Computed values

| formula | symmetry | case | functional | remark | result | experimental value |
|---|---|---|---|---|---|---|
| PdPtSi2 | Pmc21, #26 | - | r2SCAN meta-GGA | - | lattice constant a 3.534 Å; lattice constant b 6.044 Å; lattice constant c 5.601 Å; density 9.929 g/cm³; mean distance to the nearest neighbour 2.429 Å; shortest distance from Pd to its first shell of neighbours 2.446 Å | - |
| ZnMg2O3 | P-3m1, #164 | -0.5% uniaxial strain along [0001] | DFT (PBEsol) | without LO-TO splitting | top optical phonon 616 cm⁻¹ | - |
| A15 PtV3 | - | - | DFT (PBEsol) | - | volume 13.4 Å³ per atom | volume = 13.89 Å³/atom (diffraction) |
| HfZrC2 | Imma | - | PET-OMat-S (machine-learned potential) | - | volume 12.8 Å³ per atom | - |
| Sn2SO5 | C2/m, #12 | - | DFT (PBEsol) | - | lowest optical phonon at the zone centre (negative if imaginary) 45.55 cm⁻¹ | - |
| Ga4NPAs2 | Pmm2, #25 | - | DFT-LDA | doubtful: it includes the strain energy of another functional's geometry | energy of formation 0.21 eV per atom | - |
| Cu2InGaO4 | P-3m1 | - | MACE-MPA-0 (machine-learned potential) | - | energy of formation -1.33 eV per atom | - |
| Ag6InSi | P4/mmm | - | DFT (PBE) | - | density of states within about 0.2 eV of the Fermi level 0.272 states/eV per atom | - |
| Sn2ZnNi | P-3m1, #164 | at 2.5 GPa | DFT (PBEsol) | - | lowest optical phonon at the zone centre (negative if imaginary) 127.3 cm⁻¹ | - |
| ScAlO3 | R32 | - | MACE-MPA-0 (machine-learned potential) | - | volume 10.3 Å³ per atom | ScAlO3 (Pnma): volume = 9.30 Å³/atom (diffraction) |
| Ti2ZrBa3O9 | Pmm2, #25 | at 1.5 GPa | DFT (PBEsol) | - | volume 13.3 Å³ per atom | - |
| Zn2Cd3Mg3O8 | Pmm2, #25 | -1.5% biaxial strain in the (001) plane | DFT (PBE) | - | hole mass (harmonic mean over directions) 2.122 m_e; energy relative to the unstrained cell 4.133 meV/atom; mean in-plane stress, positive in tension -3.746 GPa | - |